First-principles data

intermetallic Ru₇Co (space group Pmmm) / r2SCAN meta-GGA / density of states within about 0.2 eV of the Fermi level: 1.064 states/eV per atom / spin polarisation near the Fermi level: -8.88 % / largest spin moment on one atom: 1.841 μB
Al, initial structure: fcc / r2SCAN+rVV10 / density of states within about 0.2 eV of the Fermi level: 0.364 states/eV per atom / mean Fermi velocity: 14.93 10⁵ m/s / shear modulus (Hill average): 42.09 GPa / Young's modulus (Hill average): 109.9 GPa / elastic constant C11: 142.7 GPa / elastic constant C12: 69.83 GPa; vs experimental value: shear modulus = 26 GPa (typical value), Young's modulus = 70 GPa (thin rod), C11 = 108.2 GPa (fcc), C12 = 60.8 GPa (fcc, single crystal)
zirconium titanium vanadium silicide ZrTiVSi₃ (space group Amm2), +0.75% shear deformation between [001] and [010] / r2SCAN meta-GGA / density of states within about 0.2 eV of the Fermi level: 0.417 states/eV per atom / energy relative to the unstrained cell: 0.305 meV/atom / shear stress: 0.845 GPa
PtNiCu2 (space group R3m) / GGA-PBEsol / density of states within about 0.2 eV of the Fermi level: 0.871 states/eV per atom / mean Fermi velocity: 3.554 10⁵ m/s / spin polarisation near the Fermi level: -44.05 % / largest spin moment on one atom: 0.355 μB
TaNbN2 (space group P-6m2) / TPSS (remark: doubtful) / density of states within about 0.2 eV of the Fermi level: 0.063 states/eV per atom
Ni / WC / density of states within about 0.2 eV of the Fermi level: 1.713 states/eV per atom / mean Fermi velocity: 2.780 10⁵ m/s / spin polarisation near the Fermi level: -79.08 % / largest spin moment on one atom: 0.632 μB / elastic constant C11: 279.0 GPa / elastic constant C12: 176.4 GPa; vs experimental value: ordered moment = 0.62 μB (for Ni, neutron scattering), C11 = 245 GPa (fcc), C12 = 147.3 GPa (cubic, single crystal, 298 K)
hexagonal close-packed Li, uniaxial strain ε = +1% along [112̄0] / GGA-PBEsol / density of states within about 0.2 eV of the Fermi level: 0.492 states/eV per atom / mean Fermi velocity: 7.643 10⁵ m/s
intermetallic TiCoAl₂ (space group I4/mmm) / GGA-PBEsol / density of states within about 0.2 eV of the Fermi level: 0.821 states/eV per atom / mean Fermi velocity: 1.953 10⁵ m/s / spin polarisation near the Fermi level: 65.42 % / largest spin moment on one atom: 0.670 μB
iron niobium selenide FeNbSe₄ (space group P6̄m2), uniaxial strain ε = +1.5% along [112̄0] / r2SCAN meta-GGA / density of states within about 0.2 eV of the Fermi level: 0.605 states/eV per atom / spin polarisation near the Fermi level: 7.41 % / largest spin moment on one atom: 2.509 μB
intermetallic Pt₃RhAl₄ (space group R3) / TPSS / density of states within about 0.2 eV of the Fermi level: 0.458 states/eV per atom
ordered Ta₀.₅Nb₀.₅Ir (space group P4/mmm), -0.8% (001) biaxial strain / r2SCAN meta-GGA / density of states within about 0.2 eV of the Fermi level: 0.750 states/eV per atom / energy relative to the unstrained cell: 3.072 meV/atom / mean in-plane stress, positive in tension: -3.648 GPa
AuAgNi2In2 (space group P-6m2) / GGA-PBE (remark: doubtful) / density of states within about 0.2 eV of the Fermi level: 0.533 states/eV per atom